According to GGA-PBEsol, TlAuI6(100) surface [#12] (film thickness 7.2 Å) has an E_vac − E_CBM of 5.6 eV.

According to GGA-PBEsol, Hf-site Ag in rock salt HfC (substituted fraction x = 1/16) has a substitution energy of 7.3 eV.

According to GGA-PBEsol, Ga5PAs4 [#44] (remark: doubtful) has a mean clamped-ion dielectric constant of 13.78 and a polarization-averaged long-wavelength refractive index of 3.712.

In experiments on LaCo2P2 (I4/mmm), the ordered moment is 0.44 μB (for Co, by neutron diffraction, on a polycrystal). At the HSE level, LaCo2P2 [#129] shows a N(E) within ~0.2 eV of E_F of 0.335 states/eV per atom, a degree of spin polarisation around E_F of -8.90 % and a maximum local spin moment of 1.331 μ_B.

At the r2SCAN+rVV10 level, a neutral Mo antisite on the Se site (site 2 of 7) in TiMo3Se7Te [#1] (24-atom simulation cell, with respect to the elemental phases) (remark: doubtful: the cells may differ in a second way, such as a distortion that only some of them made, so their differences needn't come from the stated change) shows an E_f of 3.9 eV.

At the GGA-PBEsol level, a (0001) film of Rh (about 13 Å thick, with Ru for the outermost Rh) shows a theoretical energy band gap of 0.0 eV.

At the r2SCAN+SOC level, a neutral Sn self-interstitial in Au3In4Sn2 [#164] (cell size N_atoms = 36) shows a N(E) within ~0.4 eV of E_F of 0.324 states/eV per atom.

According to MACE-MPA-0+D3(BJ) (machine-learned potential), Mg2Zn3S2O3 [P1] has an atomic volume of 15 Å³ per atom.

According to HSE, SrPd2P4 [#139] has a bulk elastic modulus of 99 GPa.

At the PET-OMAD-S (machine-learned potential) level, Cd2Hg2ZnS5 [Cm] shows a frequency of the lowest Γ-point optical mode (negative values denote imaginary frequencies) of 25.19 1/cm.

According to r²SCAN, a neutral Lu-on-Na antisite in NaCaLuH6 [P-6] (54-atom cell) has a maximum atomic displacement in the host lattice of 0.336 angstrom.

According to r2SCAN+D3(BJ), HfSi2C3(100) surface [#44] (film thickness 8.0 Å) has an ionization energy of 4.5 eV.

According to PBEsol+D3(BJ), Sr2Sb2Te [#139] (remark: doubtful) has a N(E) within ~0.2 eV of E_F of 0.149 states/eV per atom.

At the OFR2 level, Mo-site Cr in ZrWMo2S8 [#187] (substituted fraction x = 1/6) shows a N(E) within ~0.4 eV of E_F of 0.151 states/eV per atom.

According to rev-vdW-DF2, Au2CuSn4 [#12] (remark: doubtful: it includes the strain energy of another functional's geometry) has an E_f of 0.0 eV/atom.

At the EAM (force field) level, MoFe2Pt3 [#123] shows a Hill-averaged shear modulus G_H of 49.65 GPa, a VRH-averaged elastic modulus E of 137.7 GPa, an elastic stiffness coefficient c11 of 322.7 GPa, an elastic stiffness coefficient c12 of 131.4 GPa, an elastic stiffness coefficient c13 of 185.1 GPa and an elastic stiffness coefficient c33 of 204.4 GPa.

According to r²SCAN, Zr5S8 [#166] has a lattice parameter a of 7.283 angstrom and a cell length c of 17.94 angstrom.

At the r²SCAN level, Ca5Mg [#123] shows a lattice parameter a of 4.013 angstrom and a cell length c of 14.66 angstrom.

According to HSE, a film, in (010) orientation, of Nb5Ni (parent-cubic {110} orientation, with a thickness of about 13 Å) has a theoretical energy band gap of 0.0 eV.

At the r²SCAN level, a neutral Mg antisite on the Ni site in MgNi4As2 [#136] (cell size N_atoms = 28) shows an average outward displacement of the defect's nearest neighbors of 0.076 angstrom and a maximum atomic displacement in the host lattice of 0.144 angstrom.

According to HSE, Te-site Sb (site 3 of 4) in NbMo2Se2Te4 [#156] (substituted fraction x = 1/16) (remark: doubtful: it includes the strain energy of another functional's geometry) has a substitution energy of 1.3 eV.

At the evGW@r2SCAN level, Rb2ZrBr6 [#87] shows a theoretical largest gap near E_F of 5.858 eV and a theoretical energy gap between occupied and unoccupied states of 5.858 eV.

According to vdW-DF3-opt1, N substituting for O (next to 1 Cu) in Ba2CuO3 [Immm] (6.67% N) has a N(E) within ~0.4 eV of E_F of 0.226 states/eV per atom.

At the MACE-MPA-0 (machine-learned potential) level, a neutral H interstitial in Hf2ZrCo4Si4 [#71] (33-atom simulation cell, with respect to the elemental phases) shows an E_f of 0.1 eV.